DFT-HSE06 gives vanadium incorporated on the Nb sublattice in ordered KTa0.5Nb0.5O3 (No. 107) (1 out of 4) (remark: doubtful: the cells may differ in a second way, such as a distortion that only some of them made, so their differences needn't come from the stated change) a calculated largest eigenvalue gap in the neighborhood of the Fermi level of 3.219 eV and a calculated ε(lowest unoccupied) − ε(highest occupied) of 3.219 eV. Experiment gives undoped KTa0.5Nb0.5O3 (alloy) a band gap of 3.6 eV.
evGW0@r2SCAN gives a neutral As vacancy in Al5P3As2 (C2) (30-atom cell) (remark: doubtful) a calculated largest eigenvalue gap in the neighborhood of the Fermi level of 0.986 eV.
r2SCAN+rVV10 gives Pd incorporated on the Ni sublattice in Ni2SiO4 spinel (1 out of 8) (remark: doubtful) a calculated largest eigenvalue gap in the neighborhood of the Fermi level of 0.961 eV and a calculated ε(lowest unoccupied) − ε(highest occupied) of 0.961 eV.
DFT-HSE06 gives Cr substituting for Ag in AgAlTe2 (I-42d) (1 in 8) a calculated largest eigenvalue gap in the neighborhood of the Fermi level of 1.510 eV, a calculated ε(lowest unoccupied) − ε(highest occupied) of 1.510 eV, a total magnetic moment per cell of 5 μB and a maximum spin magnetic moment on a single atom of 4.332 μB. As measured, undoped AgAlTe2 (chalcopyrite, I-42d) has a band gap of 2.2 eV.
DD-r2SCANH gives F incorporated on the O sublattice (next to 1 Fe and 1 Ti) in SrBiFeTiO6 (No. 146) (1 out of 24) (remark: not the ground state) a calculated largest eigenvalue gap in the neighborhood of the Fermi level of 2.104 eV, a calculated ε(lowest unoccupied) − ε(highest occupied) of 0.371 eV, a total magnetic moment per cell of 19 μB and a maximum spin magnetic moment on a single atom of 4.139 μB.
PBE0 gives C incorporated on the N sublattice in H4MnAs3NS6 (No. 146) (1 out of 4) (remark: doubtful: the k-mesh, or the interpolation on it, may be too coarse) a calculated largest eigenvalue gap in the neighborhood of the Fermi level of 2.324 eV. As measured, undoped H4MnAs3NS6 (R3) has a band gap of 2.08 eV (optical absorption edge).
DFT-r2SCAN gives Tl2Se2O5 (No. 1) a calculated largest eigenvalue gap in the neighborhood of the Fermi level of 3.527 eV and a calculated ε(lowest unoccupied) − ε(highest occupied) of 3.527 eV.
r2SCAN0 predicts that LaY2Sc3O9 (No. 1) has a calculated largest eigenvalue gap in the neighborhood of the Fermi level of 5.989 eV and a calculated ε(lowest unoccupied) − ε(highest occupied) of 5.989 eV.